{"compound": "hexagonal niobium(II) sulfide", "space_group": "P6̄m2, no. 187", "system": "+2% biaxial strain parallel to (101̄0)", "method": "HSE06", "volume per atom [Å^3/atom]": 16, "expt.": "unstrained NbS (P-6m2): volume 15.55 Å³/atom (diffraction)"}
{"compound": "trigonal HfSnS₄", "space_group": "P3m1, no. 156", "system": "+1.5% biaxial strain parallel to (0001)", "method": "rev-vdW-DF2", "volume per atom [Å^3/atom]": 23}
{"compound": "monoclinic Li₂ZnGeS₂Se₂", "space_group": "C2, no. 5", "method": "optB88-vdW", "volume per atom [Å^3/atom]": 22}
{"compound": "cubic Sr₄Cd", "space_group": "Pm3̄m, no. 221", "method": "WC", "volume per atom [Å^3/atom]": 46}
{"compound": "GeBiTe2Se", "space_group": "C2", "method": "rVV10", "volume per atom [Å^3/atom]": 33}
{"compound": "orthorhombic Ca₂Mn₃AgGe₄", "space_group": "C222, no. 21", "method": "r2SCAN", "volume per atom [Å^3/atom]": 20}
{"compound": "Ruddlesden-Popper dibarium stannate", "space_group": "I4/mmm, no. 139", "method": "r2SCAN", "volume per atom [Å^3/atom]": 16, "expt.": "volume 16.17 Å³/atom (diffraction)"}
{"compound": "hexagonal TaAuCo", "space_group": "P6₃/mmc, no. 194", "method": "optB88-vdW", "volume per atom [Å^3/atom]": 15}